PET-OMAD-S (machine-learned potential) gives iron pyrite (FeS₂) a V/N of 12.6 Å³ per atom. In the lab, it shows a volume of 13.25 Å³/atom (295 K, diffraction). r²SCAN predicts that TiMoC (I4₁md) has a minimum optical phonon frequency ω_min at the Γ point (imaginary modes negative) of 174.8 cm^-1. PET-MAD-S 1.6+D3(BJ) (machine-learned potential) predicts that rhombohedral potassium niobate (R3m) ((0001) plane strained biaxially by -2.25%) has a strain energy of 11.19 meV/atom and a mean in-plane normal stress in the tension-positive convention of -6.455 GPa. r²SCAN gives CuZnN (F4̄3m) an electronic density of states near the Fermi level (within about 0.2 eV) of 0.121 states/eV per atom. WC predicts that B1 calcium sulfide (uniaxial [001] strain of +2.4%) (remark: doubtful) has an average electron effective mass of 0.41 mₑ. PBE gives rock-salt LiBr (Fm-3m) a Poisson's ratio νH in the Hill approximation of 0.241, a longitudinal sound speed in the polycrystalline material of 3.702 km/s, a speed of sound (shear waves, polycrystal) of 2.163 km/s and a Debye temperature (elastic) of 259.2 K. In experiments on it, the Poisson's ratio is 0.255 (NaCl structure, polycrystal, 298 K, Voigt-Reuss-Hill average of single-crystal constants, from single-crystal elastic constants), the longitudinal speed of sound is 3.621 km/s (isotropic speed), the transverse speed of sound is 2.07 km/s (at 298 K) and the Debye temperature is 249 K (NaCl structure, 298 K, from elastic constants). PBEsol predicts that MgSc (R3̄m) has a V/N of 22.6 Å³ per atom. PBEsol gives Zn3In2 (R-3m) a crystal density of 7.082 g/cc, a nearest-neighbor distance averaged over all atoms of 2.674 angstrom, a lattice parameter along the a axis of 4.185 angstrom, a c lattice constant of 19.74 angstrom and an average distance from the Zn site to its first coordination shell of 2.905 angstrom. WC predicts that fluorite-type scandium dihydride has an electronic density of states near the Fermi level (within about 0.2 eV) of 0.235 states/eV per atom and an average band velocity magnitude at EF of 5.618 10⁵ m/s. PBE0@PBE gives Li8TeO3 (Pm-3m) a calculated bandgap of 3.52 eV. PET-OMAD-S+D3(BJ) (machine-learned potential) gives antifluorite beryllium carbide (uniaxial [111] strain of +1.6%) a V/N of 6.6 Å³ per atom. Experiment gives unstrained Be2C (Fm-3m) a volume of 6.77 Å³/atom (diffraction). HSE06@PBE gives BeZnS₂ (R3m) (uniaxial [0001] strain of +1.5%) a calculated minimum direct energy gap of 4.394 eV. SevenNet-0 (machine-learned potential) gives NaPCO (R3m) a formation enthalpy of -0.55 eV/atom. LDA predicts that NbCo₂Al (P4/mmm) has a V/N of 12.1 Å³ per atom. PBEsol gives beryllium telluride (BeTe) (F4̄3m) (at 0.5 GPa) (remark: without LO-TO splitting) an ω_max(Γ) of 477 cm^-1. As measured, BeTe (F-43m) has a highest zone-centre phonon of 461 cm⁻¹ (film, Raman scattering). GW (G0W0 from PBEsol) gives calcite-type scandium borate a calculated bandgap of 7.07 eV.